Calculated properties

- In4P3As (space group P3m1): MS0 E_form -0.24 eV atom⁻¹
- trigonal Nb₄ZrS₉Te (space group P3m1, trigonal): rVV10 E_form -1.15 eV atom⁻¹
- t-zirconia: DFT-PBEsol volume 11.1 Å³/atom [experimental value: volume 11.16 Å³/atom (diffraction)]
- orthorhombic TaWMo₂Si₈ (space group Pmmm, orthorhombic): DFT-PBEsol D(E) averaged from about 0.4 eV below to about 0.4 eV above E_F 0.217 states/eV per atom, Hill shear modulus 172.7 GPa, VRH-averaged elastic modulus E 408.6 GPa, Poisson's ratio (Hill) 0.183, longitudinal sound velocity v_l (polycrystalline) 7.473 km s⁻¹, aggregate shear-wave velocity V_S 4.654 km s⁻¹
- hcp gold (space group P6₃/mmc, hexagonal), uniaxial strain ε = -1% along [11-20]: DFT-r2SCAN volume 17.5 Å³/atom [experimental value: unstrained Au (P63/mmc): volume 17.77 Å³/atom (diffraction)]
- TiW4 (space group P-1): HSE12s+SOC volume 15.8 Å³/atom
- tetragonal W₂TaB₂ (space group P4/mbm, tetragonal): DFT-HSE06 computed energy gap 0.00 eV
- Na4SeS (space group Pmmn), 2 + 2 superlattice: PET-MAD-S 1.6+D3(BJ) (machine-learned potential) average κ_L at 300 K 4.095 W/m-K, lattice thermal conductivity (κ_xx + κ_yy + κ_zz)/3 at 300 K with one isotope per element 4.128 W/m-K
- tetragonal BaSrSn₂N₄ (space group I-4, tetragonal): DFT-r2SCAN volume 17.8 Å³/atom
- tetragonal CsZn₄P₂As (space group P4/mmm, tetragonal), in the unit cell of CsCd₄P₂As: DFT-PBEsol lowest zone-center optical phonon frequency (negative if imaginary) 12.59 1/cm
- Ta3V2 (space group Fmmm): DFT-HSE06 D(E) averaged from about 0.4 eV below to about 0.4 eV above E_F 1.201 states/eV per atom
- rhombohedral LiCeS₂ (space group R-3m, rhombohedral): DFT-r2SCAN maximum spin magnetic moment on a single atom 0.988 μ_B
- orthorhombic MgCdSe₂ (space group Pmn2₁, orthorhombic): DFT-PBEsol volume 25.0 Å³/atom
- CdIn2GeSb4 (space group I-42m): SG4 E_form 0.05 eV atom⁻¹
- trigonal Ca₃Ga₃Si₂TaO₁₄ (space group P321, trigonal): DSH+SOC computed energy gap 7.71 eV
- tetragonal Sc₃CoIn₂ (space group P4/mmm, tetragonal), -2.4% isotropic strain within the (110) plane: BEEF-vdW volume 19.8 Å³/atom